1. hexagonal K-Au-In compound KAu4In6 [No. 187]: DFT (r2SCAN) density of electronic states g(E) within roughly 0.4 eV on either side of the Fermi level 0.317 states/eV per atom
2. tetragonal cerium tin oxide (CeSnO4) [No. 141]: DFT (PBE) formation energy -2.33 eV per atom
3. monoclinic tungsten molybdenum selenide (WMoSe4) [No. 9], freestanding sheet, layer count 2: HSE06@PBE (remark: doubtful) conduction band minimum below the vacuum level 3.46 eV
4. rhombohedral BaTiO3 [R3m], under -3% of biaxial strain in the (0001) plane: DFT (PBEsol) cell parameter a 5.488 Å, c 7.006 Å; vs measured: unstrained BaTiO3 (R3m): a = 5.656, c = 6.953 Å (diffraction)